Computed values

Compound  Symmetry  System  Theory  Remark  Electron affinity [eV]  measured
wurtzite gallium(III) nitride  -  (10-10) slab, film thickness 13.8 Å  HSE06@PBE  -  3.7  electron affinity 4.06 eV ((10-10) face, scanning tunnelling spectroscopy in vacuum)
Lu2Si2O7  C2/m  (110) surface, 5.3 Å film  GGA-PBEsol  -  2.9  -
lithium bromide (LiBr)  -  (001) surface slab, ~14 Å thick  PBE+D3(BJ)  -  1.6  -
GaInP2  P3m1  (11-20) slab, film thickness 4.0 Å  HSE06@PBE  -  3.5  -
AlGaB2N4  Cm  (0 1 0) slab, film thickness 4.2 Å  GGA-PBE  -  3.9  -
GST-124 (GeSb2Te4)  R3m  isolated sheet, 1 ML  rev-vdW-DF2  doubtful  4.9  -
Mg5S3Se2  R3m  (11-20) slab, film thickness 6.2 Å  rSCAN  -  3.0  -
karrooite (MgTi2O5)  Cmcm  (001) surface, 4.9 Å film  LDA  -  3.5  -